DFT results

When Ba2Cu2O3 in C2/m is calculated with HSE06, the calculated least direct gap is 3.63 eV.
We ran HSE06 on orthorhombic aluminum niobium oxide AlNbO<sub>4</sub> in Pbcn and found that its calculated least direct gap is 4.35 eV.
We ran HSE06 on monoclinic CdCu<sub>2</sub>SiO<sub>4</sub> in Pc and found that its calculated least direct gap is 1.90 eV.
We ran HSE06 on orthorhombic ScSbO<sub>4</sub> in Cmmm and found that its calculated least direct gap is 3.50 eV.
We ran HSE06 on rhombohedral K<sub>2</sub>PtI<sub>6</sub>O<sub>18</sub> in R-3 and found that its calculated least direct gap is 4.08 eV.
We ran HSE06 on monoclinic AlInCu<sub>2</sub>Te<sub>2</sub>Se<sub>2</sub> in C2 and found that its calculated least direct gap is 1.29 eV.
As measured, NbLiO3 (R3c) has a smallest direct gap of 4.3 eV (single crystal, 298 K, direct transition) and an optical gap of 3.91 eV (UV absorption edge at an absorption coefficient of 20 cm-1). We ran HSE06 on ferroelectric NbLiO<sub>3</sub> in R3c and found that its calculated least direct gap is 5.11 eV and its calculated band gap with spin-orbit coupling is 4.99 eV.
When monoclinic Rb<sub>4</sub>LuBiI<sub>10</sub>O<sub>30</sub> in C2 is calculated with r2SCANh, the calculated least direct gap is 4.38 eV, the calculated band gap with spin-orbit coupling is 4.05 eV, the density is 5.24 g/cm³ and the energy above competing phases is 6 meV/atom.
When tetragonal BiOSe in I4/mmm is calculated with HSE06, the calculated least direct gap is 1.29 eV.
When Ti(CO3)2 in P21/c is calculated with HSE06, the calculated least direct gap is 3.70 eV.
We ran r2SCAN+rVV10 on trigonal cesium hafnium fluoride Cs<sub>2</sub>HfF<sub>6</sub> in P-3m1 and found that its calculated least direct gap is 8.24 eV.
Measurements on Fe2O3 (R-3c) find a smallest direct gap of 2.58 eV (corundum, photoelectrochemical spectral response). When hematite (Fe<sub>2</sub>O<sub>3</sub>) is calculated with r2SCAN+rVV10, the calculated least direct gap is 1.52 eV.